Crystal; Space group; Case; Theory; Result; experiment
rutile hafnium dioxide; -; -; LDA; "elastic tensor component C33 516.0 GPa; elastic tensor component C44 108.4 GPa; Poisson's ratio νH in the Hill approximation 0.305"; HfO2 (phase not stated): Poisson's ratio = 0.25 (bulk value)
ordered Ba0.75Sr0.25Si2; Cmmm; +1.6% (001) biaxial strain; PBEsol; "density of states N(E) averaged over approximately EF ± 0.4 eV 0.503 states/eV per atom; strain energy 3.188 meV/atom; avg. in-plane stress (+ = tension) 1.172 GPa"; -
C2/c clinoferrosilite (iron(II) metasilicate); -; spins antiparallel between neighbouring (001) planes; LDA+U; net spin moment 0.00 μB per atom; -
potassium cobalt trifluoride (KCoF3); P4/mmm; under 1.5 GPa pressure; r²SCAN; average volume per atom 12.9 Å³/atom; KCoF3 (Pm-3m) at ambient pressure: volume = 13.49 Å³/atom (diffraction)